DFT results

At the HSE03+SOC level, a MoNbTi(11-20) slab (space group #156) (4.5-Å-thick slab) shows a theoretical band gap of 0.00 eV.

At the HSE03 level, GaNa₂BO₄ (space group #82) shows a theoretical band gap of 5.37 eV.

At the LDA level, a Cd₃Zr(111) slab (space group #221) (10.0-Å-thick slab) shows a theoretical band gap of 0.00 eV.

According to HSE06, a (110) thin film of Cr₃V₅ (~8 Å thick, outermost Cr replaced by Ti) has a theoretical band gap of 0.00 eV.

According to PBEsol+D3, In2CS (space group P-4m2) has a theoretical band gap of 0.39 eV.

According to HISS+SOC, the (010) surface of Cd2ZnS2Te (space group Cm) (4.1 Å film) has a theoretical band gap of 3.50 eV.

At the HSE06 level, La2RhAs2 (space group P63/mmc) shows a theoretical band gap of 0.00 eV.

According to r2SCAN, Zr3C2 (space group R-3m) has a theoretical band gap of 0.00 eV.

According to HSE06, strontium telluride (space group #194) has a theoretical band gap of 2.62 eV. Measurements on SrTe (Fm-3m) find a smallest direct gap of 3.6 eV (optical spectroscopy).

According to TASK, RbAgH2Br4 (space group I222) has a theoretical band gap of 4.84 eV.

According to r2SCAN, Sn₃Ru₂Zr₃ (space group #189) has a theoretical band gap of 0.00 eV.

According to PBEsol, an YLa₄Se₅(001) slab (space group #87) (11.9-Å-thick slab) has a theoretical band gap of 0.00 eV.